DFT results

crystal & symmetry & system & theory & result & observed \\
\hline
CuFeOF$_{3}$ & C2/m, #12 & - & r2SCAN+U & E$_{f}$ -1.97 eV per atom & - \\
potassium manganese oxide (KMn$_{3}$O$_{6}$) & Cm, #8 & - & r2SCAN & net spin moment 0.00 Bohr magnetons per atom & - \\
lanthanum yttrium silver telluride (LaYAg$_{2}$Te$_{4}$) & P-3m1, #164 & element: Ag & PBEsol, harmonic & one-dimensional root mean square displacement of silver atoms at 298 K (PBEsol) 0.152 Å & - \\
rhombohedral CrCl$_{3}$ & - & double counting: following, kelvin: 600 & PBEsol+DMFT at 600 K, paramagnetic & paramagnetic DFT+DMFT gap 2.2 eV; largest screened local moment along one axis from paramagnetic DMFT 3.0 μ_B; largest unscreened (instantaneous) local moment along one axis within DMFT 3.21 μ_B & CrCl3 (R-3): optical gap = 1.76 eV (single crystal, low-temperature absorbance) \\
Ga$_{3}$Al$_{2}$As$_{3}$Te$_{3}$ & P31m, #157 & - & HSE06 & calculated electronic band gap 1.22 eV & - \\
ZrGe & Fm-3m & - & PBE & mean atomic volume 20.6 A^3/atom & - \\
Li2CaSn & Fm-3m & - & HSE06 & calculated direct band gap 0.26 eV; density 3.46 g/cc; energy relative to the most stable decomposition products -55 meV/atom & - \\
cesium cobalt fluoride (Cs$_{2}$CoF$_{5}$) & I4mm, #107 & - & r2SCAN & density 3.91 g/cc; energy relative to the most stable decomposition products 72 meV/atom; crystal binding energy relative to isolated atoms 3.92 eV per atom & - \\
bismoclite (BiOCl) & P4/nmm, #129 & - & HSE06 & E$_{f}$ -1.23 eV per atom & formation enthalpy = -369 kJ/mol, or -1.27 eV/atom (tetragonal) \\
Ra$_{2}$PI & R-3m, #166 & - & r2SCAN+rVV10 & net spin moment 0.00 Bohr magnetons per atom & - \\
tantalum manganese silicide (TaMnSi) & Pnma, #62 & - & r2SCAN with spin-orbit coupling, self-consistent & MCA constant K from self-consistent r2SCAN calculations 0.45 MJ/m³; self-consistent r2SCAN magnetic anisotropy energy per magnetic atom 0.116 meV & - \\
CaGe(BO$_{3}$)$_{2}$ & R-3, #148 & - & PBE & calculated electronic band gap 4.44 eV & - \\